Q: What does HSE06 with spin-orbit coupling where it matters, at 300 K give for Ba2As2O7 in C2/c (carriers: electrons)?
A: The electron density-of-states effective mass (HSE06) is 0.46 m_e.

Task: estimate the r²SCAN result for NaLi2BO3 in Pmmn.
Answer: magnetic moment per atom 0.00 μ_B/atom

Task: estimate the r²SCAN result for Mn2B in Cmcm.
Answer: site magnetic moment (max.) 3.09 Bohr magnetons, magnetization 0.00 T, absolute value of the spin polarization at E_F 0.00 % and min(E_non-FM) − E_FM -193 meV per magnetic atom

Task: estimate the r2SCAN+rVV10 result for AgCd30CmTe24S8 in Cm.
Answer: D_calc 5.74 g/cc, decomposition energy ΔE_d (compound minus competing phases) 48 meV per atom and E_coh per atom 2.64 eV per atom

Q: What does r2SCAN+U give for HgMnAs4O12 in P-31m?
A: The D_calc is 6.27 g/cc and the decomposition energy ΔE_d (compound minus competing phases) is 0 meV per atom.

Task: estimate the r²SCAN result for Mn4GeSb in P4mm.
Answer: volume per atom 17.3 A^3/atom

Task: estimate the r²SCAN result for NaU2N3 in P6_3/mmc.
Answer: D_calc 9.88 g/cc, decomposition energy ΔE_d (compound minus competing phases) 132 meV per atom and E_coh per atom 5.65 eV per atom

Q: What does HSE06 give for P28S5 in Pc?
A: The computed direct gap E_g^dir is 1.26 eV.

Q: What does HSE06 give for Ca9La2O12 in P-3m1?
A: The computed E_g is 4.88 eV.

Task: estimate the PBEsol result for AgTa3V2O13 in R-3c.
Answer: E_f -2.43 eV per atom

Q: What does r2SCAN+rVV10 give for RbBa2Ca2H9 in R-3m?
A: The E_f is -0.56 eV per atom.

Q: What does r²SCAN give for a neutral vacancy on the N sublattice (V(N)) in SiB2N3 in P-6?
A: The change in net spin moment caused by a single vacancy is 1 Bohr magnetons.

Task: estimate the r²SCAN result for a Zr2NbGe2(100) slab in P4/mbm.
Answer: vacuum work function 3.90 eV

Q: What does HSE06 give for Ca3SiO in P6_3/mmc?
A: The volume per atom is 21.2 A^3/atom.
Experiment gives Ca3SiO (Pnma) a volume of 20.98 Å³/atom (diffraction).

Task: estimate the r2SCAN+rVV10 result for Zn4Re2Te3O20 in P-3.
Answer: D_calc 6.16 g/cc, decomposition energy ΔE_d (compound minus competing phases) 67 meV per atom and E_coh per atom 4.42 eV per atom

Task: estimate the PBEsol result for Hf2SiN4 in Fd-3m.
Answer: bulk elastic modulus 246 GPa

Q: What does HSE06 give for InAl3P4 in Pmn2_1?
A: The computed E_g is 2.42 eV.

Q: What does r²SCAN give for Ni3In2Si3O12 in Pnma?
A: The volume per atom is 11.3 A^3/atom.

Q: What does PBEsol ΔSCF, scaled to measurement give for LaGdO3 in Pnma (site: Gd)?
A: The estimated lowest 4f→5d absorption energy of Ce³⁺ is 2.71 eV.

Task: estimate the RPBE result for an Au4Ge5P3(100) slab in P1 (slab: large).
Answer: RPBE adsorption energy of H -0.66 eV, RPBE adsorption energy of Cl -0.92 eV and difference in energy of adsorption (H minus Cl) at the GGA-RPBE level 0.26 eV

Q: What does PET-MAD give for the (001) surface of BaCuGeN in P4/nmm?
A: The machine learning force field (MLFF) energy of nondissociative NH3 adsorption at MLFF-relaxed geometries is -0.42 eV.

Q: What does r²SCAN give for Zn3TaN4 in Pmn2_1?
A: The bulk elastic modulus is 153 GPa.

Q: What does r2SCAN+rVV10 give for CoTa2F12·2H2O in P1?
A: The magnetic moment per atom is 0.00 μ_B/atom.

Task: estimate the r²SCAN result for Mg4In2N in I4_1/amd.
Answer: volume per atom 18.1 A^3/atom

Task: estimate the r²SCAN result for TmPt9Bi2 in P-3m1.
Answer: shear modulus 40 GPa and elastic modulus 112 GPa

Q: What does HSE06 give for AgCuWTe4 in I222?
A: The computed direct gap E_g^dir is 1.27 eV and the computed band gap with SOC is 0.89 eV.

Task: estimate the r²SCAN result for the (001) surface of CsSc2ThTe2 in P4mm (another cut).
Answer: surface energy σ 0.41 J m⁻²

Q: What does r2SCAN+U give for NiTi11O24 in Immm?
A: The D_calc is 4.34 g/cc and the decomposition energy ΔE_d (compound minus competing phases) is 43 meV per atom.

Q: What does r²SCAN give for a LiZr2N3(0001) slab in P-3m1 (remark: may be polar)?
A: The surface energy σ is 1.94 J m⁻².

Task: estimate the r²SCAN result for LaPd3Si in Imma.
Answer: E_f -0.83 eV per atom

Q: What does r²SCAN give for a Li8Ga(110) slab in I4/mmm?
A: The surface energy σ is 0.50 J m⁻².

Q: What does HSE06 give for ZnAl2SiAs4 in I-4?
A: The magnetic moment per atom is 0.00 μ_B/atom.